How well do first-principles methods describe CsHgAsS3 (P21/c)?

Volume. Calculations give 29.27 Å³/atom with r²SCAN+rVV10. Measurements give 29.06 Å³/atom (296 K, diffraction).